First-principles data

According to r²SCAN, LiCl (P63/mmc) has a cell volume per atom of 20 A^3/atom. As measured, LiCl (Fm-3m) has a volume of 17.00 Å³/atom (diffraction).
At the HSE06+BSE level, rock-salt SrO (Fm-3m) shows an index of refraction n at a wavelength of 589 nm accounting for electron-hole attraction of 2.083. In experiments on SrO (Fm-3m), the refractive index is 1.87 (average index).
At the rSCAN level, MgPt$_{6}$Ag (Fm-3m, #225) shows an E$_{form}$ of -0.3 eV/atom.
At the GGA-PBEsol level, Ti2B (R-3m) shows a mass density of 4.266 g/cm³, an average nearest-neighbour interatomic distance of 2.193 Å, a lattice parameter a of 3.175 Å, a c lattice constant of 14.25 Å and an average nearest-neighbor distance at the 3-coordinate Ti site of 2.193 Å.
At the HISS level, CoPd$_{2}$Al$_{3}$ (P4/mmm, #123) (remark: doubtful: it relaxed to a cell whose proportions differ from the given one's by over 8%) shows a cell volume per atom of 14 A^3/atom.
According to HSE, SrCO$_{3}$ (R3m, #160) has a lattice parameter a of 5.138 Å, a c lattice constant of 8.617 Å, a mass density of 3.732 g/cm³, an average nearest-neighbour interatomic distance of 1.538 Å and a min. NN distance for Sr of 2.555 Å. In the lab, SrCO3 (strontianite, Pnma) shows a density of 3.72 g/cm³ (specific gravity).
At the SevenNet-0 (machine-learned potential) level, Cu$_{2}$O (Fd-3m, #227) shows an E$_{form}$ of -0.2 eV/atom. Experiment gives Cu2O (cubic, Pn-3m) a formation enthalpy of -166.7 kJ/mol (298 K).
According to GGA-PBEsol, YScZnAg (P4mm, #99) has a lowest optical-branch frequency at the BZ center (negative for an imaginary mode) of 103.7 cm-1 and a phonon resistivity ρ$_{ph}$ parallel to c at T = 300 K of 91.20 uOhm cm.
At the rigid-ion Morse (force field) level, ZnSiO$_{3}$ ilmenite (uniaxial strain ε = -1.5% along [1-100]) shows a lowest optical-branch frequency at the BZ center (negative for an imaginary mode) of 154.7 cm-1.
According to LDA, 3R-MoS$_{2}$ (uniaxial strain ε = +3% along [11-20]) has a total energy per atom referenced to zero strain of 9.511 meV/atom and an axial stress under uniaxial loading (tensile positive) of 5.928 GPa.
At the GGA-PBEsol level, BaS2 (Immm) (+2.4% biaxial strain in the (010) plane) shows a lowest optical-branch frequency at the BZ center (negative for an imaginary mode) of 96.97 cm-1.
According to rVV10, Sn$_{2}$Pb$_{2}$S$_{2}$TeSe (Pm, #6) (+2.4% [100] uniaxial strain, lateral dimensions fixed) (remark: without LO-TO splitting) has an ω$_{max}$(Γ) of 243 cm-1.
According to GGA-PBEsol, Cd$_{3}$HgSb$_{4}$AsP$_{3}$ (Cm, #8) has a longitudinal sound velocity v$_{l}$ (polycrystalline) of 3.050 km/s, a transverse wave speed c$_{T}$ in a polycrystalline solid of 1.511 km/s and a θ$_{D}$ from elastic constants of 177.2 K.
According to r²SCAN, CdLa$_{3}$O (Pm-3m, #221) (+2% [110] uniaxial strain, lateral dimensions fixed) has a total energy per atom referenced to zero strain of 3.650 meV/atom and an axial stress under uniaxial loading (tensile positive) of 2.179 GPa.
According to HISS, TiPtSi (P63mc) has a calculated E$_{g}$ of 0.0 eV.
According to WC, 3C-Ag (uniaxial strain ε = -1% along [110]) has a cell volume per atom of 17 A^3/atom. In the lab, unstrained Ag (Fm-3m) shows a volume of 16.87 Å³/atom (diffraction).